Calculations on Rb5Cl4I (P4/mmm) with PBE yield a bulk modulus of 11 GPa.

Calculations on ZrNi4Sn (F-43m) with PET-OMat-S (machine-learned potential) yield a V/N of 13.8 Å³ per atom.

Calculations on AsIn2N (No. 115) (lattice fixed to that of In2NP) with PBEsol yield a polycrystalline shear modulus in the Voigt-Reuss-Hill approximation of 22.37 GPa, an isotropic Young's modulus in the Voigt–Reuss–Hill (VRH) scheme of 62.71 GPa, an elastic modulus C11 of 142.1 GPa, an elastic modulus C12 of 87.31 GPa, an elastic modulus C13 of 94.35 GPa and an elastic modulus C33 of 121.7 GPa.

Calculations on ZrMoTe4 (Pmn21) with PBE+D3(BJ) yield a V/N of 25.9 Å³ per atom.

With PBE0@PBE, we obtain for ferroelectric LiNbO3 (R3c) (-2% uniaxial strain along [11-20]) a calculated Eg^dir of 6.108 eV. When unstrained LiNbO3 (R3c) is measured, the smallest direct gap is 4.0 eV (single crystal, 298 K, direct transition).

With GFN1-xTB (tight binding), we obtain for GeSi2 (No. 74) (at a pressure of 1.5 GPa) a lowest optical phonon frequency at Γ (imaginary shown as negative) of 84.56 cm-1.

Calculations on cubic barium tin oxide with PBE0@PBE yield a calculated E_gap of 3.23 eV. Experimentally, it has a band gap of 2.99 eV (cubic perovskite, single crystal, 298 K, indirect, melt-grown, undoped, optical absorption).

With PBEsol, we obtain for ZrGeO4 (I-4m2) a lowest optical phonon frequency at Γ (imaginary shown as negative) of 159.2 cm-1.

Calculations on Al4As5Ga2N (No. 156) with HSE06 yield a calculated Eg^dir of 0.427 eV.

Calculations on LAH (No. 88) ([001] axis strained uniaxially by +2%) with PBEsol yield a lattice constant a of 4.496 Å, a c-axis length of 10.14 Å, a crystal density of 1.230 g cm⁻³, a mean nearest-neighbor separation of 1.712 Å, a min. Li–1NN distance of 2.008 Å and a longest Li–neighbour distance in the first coordination sphere of 2.150 Å. Experiment gives unstrained LiAlH4 (phase not stated) a density of 0.917 g/cm³ (298 K, monoclinic).

Calculations on Cu3In2AlO6 (C2/m) (+2% biaxial strain in the (001) plane) with PBEsol yield a longest Al–neighbour distance in the first coordination sphere of 2.034 Å and a relative change in the (001) interplanar spacing of -1.889 %.

Calculations on Ag3Nb (No. 221) (lattice fixed to that of VAg3) with PBE yield a mean nearest-neighbor separation of 2.920 Å and an avg. NN distance at the Nb site (12 neighbors) of 2.920 Å.

With SevenNet-l3i5 (machine-learned potential), we obtain for barium aluminum tantalate (No. 225) a V/N of 13.1 Å³ per atom.

Calculations on FeSTe (No. 31) (+6.75% shear deformation between [001] and [100]) with PBE yield a lowest optical phonon frequency at Γ (imaginary shown as negative) of 120.4 cm-1.

With PBE, we obtain for a 2D form of AsCd2Cl a calculated E_gap of 0.00 eV.

Calculations on zinc-blende tungsten monocarbide with r2SCAN yield an E_f of 0.42 eV per atom. Experiment gives WC (hexagonal, P-6m2) a formation enthalpy of -9.1 kcal/mol.

Calculations on GdIn2Lu (No. 225) with MACE-MPA-0 (machine-learned potential) yield a V/N of 26.5 Å³ per atom.

Calculations on Na4VSiF12 (R-3m) with PBEsol yield a crystal density of 2.974 g cm⁻³, a mean nearest-neighbor separation of 1.973 Å, a lattice constant a of 5.393 Å, a c-axis length of 26.53 Å and an avg. NN distance at the V site (6 neighbors) of 1.842 Å.

With PBEsol, we obtain for AlN5Sc4 (No. 71) (remark: doubtful: the gap is so narrow that the bands may be crossed or inverted) a calculated E_gap of 0.14 eV.

Calculations on HfSe8TiZr2 (No. 121) with PBE yield a lowest optical phonon frequency at Γ (imaginary shown as negative) of -27.06 cm-1.

With GLLB-SC, we obtain for hydrogen chloride (No. 107) (at a pressure of 3 GPa) a hole effective mass mh* harmonically averaged over directions of 1.189 mₑ.

With PBE, we obtain for RhRu5 (No. 164) a V/N of 13.8 Å³ per atom.

Calculations on γ-pearl ash with PET-MAD-S 1.6 (machine-learned potential) yield an energy difference ΔE with respect to the P63/mmc phase of -14.86 meV/atom.

Calculations on cubic O7Pb2Sb2 ([110] axis strained uniaxially by -1%) with PBE yield an E_strain of -1.054 meV/atom and a σ (uniaxial, tension positive) of -2.477 GPa.

Calculations on Al2NiTa (No. 139) with SevenNet-l3i5 (machine-learned potential) yield an elastic modulus C11 of 135.7 GPa, an elastic modulus C12 of 173.9 GPa, an elastic modulus C13 of 94.49 GPa, an elastic modulus C33 of 201.0 GPa and an elastic modulus C44 of 28.31 GPa.

With SCAN, we obtain for CdMgO4Zn2 (No. 6) a V/N of 12.7 Å³ per atom.

With PBE, we obtain for Mn2Fe3Pt4Ni3 (Amm2) (-1.5% uniaxial strain along [001]) a N(E) within ~0.4 eV of EF of 1.017 states/eV per atom, a DOS spin polarization near EF of -32.76 %, a largest local spin magnetic moment μ_spin of 3.327 μB, an E_strain of 2.075 meV/atom and a σ (uniaxial, tension positive) of -3.391 GPa.

Calculations on sulphur (No. 51) with PET-MAD-S 1.6 (machine-learned potential) yield a V/N of 19.9 Å³ per atom. Experiment gives S (Fddd) a volume of 26.15 Å³/atom (293 K, diffraction).

Calculations on Al2NP (R3m) (-1% biaxial strain in the (11-20) plane) with LDA yield a V/N of 14.4 Å³ per atom.

With HSE06, we obtain for Cu2O (Pn-3m) a calculated E_gap of 1.95 eV. In experiments on it, the band gap is 2.17 eV (yellow series).

With SevenNet-l3i5 (machine-learned potential), we obtain for Al10TaW (No. 149) an elastic modulus C44 of 44.81 GPa.

With revTPSS, we obtain for Ba2O6RuTa (No. 123) (remark: doubtful: it includes the strain energy of another functional's geometry) an E_f of -2.48 eV per atom.